Simulation summary

NbS (P4/nmm) by DFT-PBEsol -> volume 15.3 Å³ per atom; vs experiment: NbS (P-6m2): volume = 15.55 Å³/atom (diffraction)
Cu3YLa2O6 (C2/m), +3% biaxial strain in the (001) plane, other dimensions held by DFT (LDA) -> hole mass (harmonic mean over directions) 1.726 m_e
C14H8CuP6O2 (P-1), at 3 GPa by PBEsol+D3(BJ) -> density of states within about 0.4 eV of the Fermi level 0.098 states/eV per atom
lead zirconate (R-3c), +3% shear strain between [1-100] and [0001] by WC -> hole mass (harmonic mean over directions) 0.783 m_e
ordered Rb1.5KLi0.5Sb (R-3m) by r2SCAN+SOC -> theoretical band gap 0.98 eV
Mg3GeO (Pm-3m) by MACE-MPA-0 (machine-learned potential) -> formation energy -1.12 eV per atom
MnSrCl4 (P2/m) by HSE06+BSE -> binding energy of the lowest direct exciton 1.054 eV, energy of the lowest bright exciton 4.793 eV, refractive index at 589 nm with excitons 1.764
Bi2NiRuHf2 (I-42d) by DFT (r2SCAN) -> bulk modulus 131 GPa
CrCuSr2O3S (Pmmn), spins up-down-up-down by M08-HX (remark: doubtful) -> theoretical band gap 5.22 eV
AgCo (R-3m), at 8 GPa by PBEsol+SOC -> density of states within about 0.2 eV of the Fermi level 1.133 states/eV per atom, largest spin moment on one atom 1.690 μB, largest orbital moment on one atom, in size 0.084 μB
MnMoAs (F-43m) by PET-OMat-S (machine-learned potential) -> volume 15.0 Å³ per atom
Nb12TiTa2 (I4/m), -1.5% uniaxial strain along [001] by DFT (r2SCAN) -> volume 17.9 Å³ per atom
PtCo2V (P4/mmm) by SevenNet-0 (machine-learned potential) -> shear modulus (Hill average) 56.08 GPa, Young's modulus (Hill average) 155.9 GPa, elastic constant C11 292.9 GPa, elastic constant C12 245.6 GPa, elastic constant C13 195.7 GPa, elastic constant C33 279.3 GPa
Ge3SSe2Te3 (P3m1) by HSEsol -> theoretical band gap 0.00 eV
Nb2MoO8 (Cmm2), +3% biaxial strain in the (001) plane by hybrid DFT (HSE06) -> theoretical smallest direct gap 2.817 eV, mean in-plane stress, positive in tension 14.00 GPa
ordered In0.8Ga0.2Sb0.4As0.6 (Cm), +1% biaxial strain in the (100) plane, other dimensions held by GAM -> theoretical band gap 0.00 eV
Cr3Sr2As2O2 (I4/mmm), spins ferromagnetic by DFT-PBEsol -> density of states within about 0.4 eV of the Fermi level 0.733 states/eV per atom, spin polarisation near the Fermi level 32.39 %
ZrScNi7 (Cm) by SevenNet-l3i5 (machine-learned potential) -> bulk modulus 177 GPa
ordered Ga0.625Al0.375As (R3m), R3m order with 25% unlike pairs by SevenNet-l3i5 (machine-learned potential) -> energy relative to the R3m order with 38% unlike pairs 0.679 meV/atom
InCuSc2O5 (P3m1) by revTPSS -> theoretical band gap 0.00 eV
face-centered cubic titanium by EAM (force field) -> bulk modulus 99 GPa; vs experiment: Ti (P63/mmc): bulk modulus = 110 GPa (polycrystal, 99.0% Ti, annealed bar)
BaSr3S4 (P4/mmm) by MS0 -> formation energy -2.34 eV per atom
C2N2S2Se (Pnma), at 1.5 GPa by DD-RSH-CAM -> theoretical smallest direct gap 4.309 eV
SnAg2CaSe4 (I-42m) by DD-RSH-CAM -> theoretical smallest direct gap 1.840 eV